Simulation summary

According to GFN1-xTB (tight binding), Ge3Sn in P3m1 (remark: without LO-TO splitting) has a highest phonon wavenumber at q = 0 (without LO–TO splitting) of 241 cm^-1.

At the LAK level, HfPtSi in F-43m shows a computed smallest direct gap of 2.682 eV.

According to GGA-PBE, NbMo in Cmmm has an atomic volume of 16.8 A^3/atom.

At the LDA level, WMoSe2Te2 in P-6m2 (remark: doubtful: it includes the strain energy of another functional's geometry) shows a formation energy from the elements of -0.34 eV per atom.

At the LDA level, A15 V3Pb (uniaxially strained by -1.6% along [111]) shows an atomic volume of 14.8 A^3/atom. Measurements on unstrained V3Pb (Pm-3n) find a volume of 15.04 Å³/atom (diffraction).

At the GGA-PBE level, HfZrSi2O8 in I-4 (uniaxially strained by -1% along [001]) (remark: doubtful) shows a m_h* (harmonic average over directions) of 1.451 mₑ.

According to Buckingham (force field), anatase TiO2 (under 9 GPa) has an atomic volume of 10.8 A^3/atom. When TiO2 (I41/amd) at ambient pressure is measured, the volume is 11.37 Å³/atom (298 K, diffraction).

At the GGA-PBE level, Ni4GeSi3 in Pm (ε_biax = +0.8% in the (001) plane) shows an electronic DOS in a window of about ±0.2 eV centered on the Fermi energy of 0.290 states/eV per atom, an E(ε) − E(0) of 1.238 meV/atom and an avg. in-plane stress (+ = tension) of 1.980 GPa.

According to GGA-PBE, CaRuO3 in I4/mcm (remark: doubtful; without LO-TO splitting) has a highest phonon wavenumber at q = 0 (without LO–TO splitting) of 770 cm^-1.

According to r²SCAN, Cd4SeSTe2 in Pm has a minimum first-shell coordination distance d_min of S of 2.550 Å and a maximum first-shell S–neighbour separation r_max of 2.630 Å.

According to GGA-PBE, AlAsO4 in P3121 has a cell parameter a of 5.140 Å, a c-axis lattice parameter of 11.49 Å, a mass density of 3.145 g/cc, an average distance from each atom to its closest neighbor of 1.725 Å, a minimum first-shell coordination distance d_min of As of 1.714 Å and a maximum first-shell As–neighbour separation r_max of 1.718 Å. As measured, it has a = 5.028, c = 11.228 Å (diffraction) and a density of 3.25 g/cm³.

According to LDA, MoGeSi in Cmcm (+2% biaxial strain parallel to (010), zero out-of-plane strain) has a computed energy gap of 0.00 eV.

According to GGA-PBE, a two-dimensional crystal of ZrS2 has a computed smallest direct gap of 1.175 eV.

According to PBE+D3(BJ), tetragonal CuI (remark: without LO-TO splitting) has a highest phonon wavenumber at q = 0 (without LO–TO splitting) of 159 cm^-1. Experiment gives CuI (F-43m) a highest zone-centre phonon of 126 cm⁻¹ (300 K, inelastic neutron scattering).

At the LDA level, Pb2ZrTiO6 in Pmm2 (ε_biax = +1% in the (010) plane) shows an atomic volume of 13.3 A^3/atom.

According to GGA-PBEsol, Zr2HfTiO8 in Immm has a cell parameter a of 6.319 Å, a b lattice parameter of 6.751 Å, a c-axis lattice parameter of 6.771 Å, a mass density of 6.171 g/cc, an average distance from each atom to its closest neighbor of 2.012 Å and a minimum first-shell coordination distance d_min of Zr of 2.070 Å.